First-principles data

According to DFT (PBE), zincblende SiGe has a VRH shear modulus G of 55.12 GPa, a Young's modulus (Voigt–Reuss–Hill average) of 132.5 GPa, a structural energy difference relative to the Pmma form of 11.14 meV per atom, a VRH Poisson's ratio of 0.202 and an estimated Vickers hardness (empirical correlation) of 8.322 GPa.
At the PET-OMat-S (machine-learned potential) level, In3PAsSb (P3m1) shows a VRH shear modulus G of 21.50 GPa, a Young's modulus (Voigt–Reuss–Hill average) of 55.64 GPa, a c$_{11}$ of 76.91 GPa, a c$_{12}$ of 29.73 GPa, a c$_{13}$ of 26.36 GPa and a c$_{33}$ of 86.40 GPa.
At the MACE-MPA-0 (machine-learned potential) level, MnZnAl$_4$Te$_8$ (C2) shows a VRH shear modulus G of 17.99 GPa and a Young's modulus (Voigt–Reuss–Hill average) of 45.93 GPa.
At the SevenNet-l3i5 (machine-learned potential) level, Ti$_3$YN (Pm-3m) shows a VRH shear modulus G of 21.21 GPa, a Young's modulus (Voigt–Reuss–Hill average) of 59.17 GPa, a c$_{11}$ of 123.8 GPa, a c$_{12}$ of 78.86 GPa, a c$_{44}$ of 20.41 GPa and a VRH Poisson's ratio of 0.395.
According to PET-OMat-S (machine-learned potential), Y$_2$Pt$_2$SiTe (R3m) has a VRH shear modulus G of 31.75 GPa, a Young's modulus (Voigt–Reuss–Hill average) of 84.96 GPa, a c$_{11}$ of 128.2 GPa, a c$_{12}$ of 71.44 GPa, a c$_{13}$ of 63.34 GPa and a c$_{33}$ of 133.0 GPa.
According to MACE-MPA-0 (machine-learned potential), Cs$_2$CuBiCl$_6$ (P4/mmm) has a VRH shear modulus G of 9.53 GPa, a Young's modulus (Voigt–Reuss–Hill average) of 24.41 GPa, a c$_{11}$ of 56.71 GPa, a c$_{12}$ of 13.02 GPa, a c$_{13}$ of 14.65 GPa and a c$_{33}$ of 13.57 GPa.
At the DFT (PBEsol) level, alpha-magnesium bismuthide (P-3m1) (remark: doubtful) shows a VRH shear modulus G of 16.19 GPa, a Young's modulus (Voigt–Reuss–Hill average) of 42.78 GPa, a c$_{11}$ of 64.11 GPa, a c$_{12}$ of 35.54 GPa, a c$_{13}$ of 22.53 GPa and a c$_{33}$ of 70.33 GPa. In experiments on it, the shear modulus is 13.4 GPa (resonant ultrasound spectroscopy) and the Young's modulus is 36 GPa (by resonant ultrasound spectroscopy).
According to PET-MAD-S 1.6 (machine-learned potential), YScN$_2$ (P3m1) has a VRH shear modulus G of 133.5 GPa, a Young's modulus (Voigt–Reuss–Hill average) of 315.0 GPa, a c$_{11}$ of 333.6 GPa, a c$_{12}$ of 77.98 GPa, a c$_{13}$ of 73.88 GPa and a c$_{33}$ of 357.2 GPa.